PBE gives Cd<sub>3</sub>AsSb [Cmme, No. 67] an atomic volume of 29.3 Å3/atom.
PBE gives wurtzite GaAs an atomic volume of 24.0 Å3/atom. Experimentally, GaAs (F-43m) has a volume of 22.59 Å³/atom (diffraction).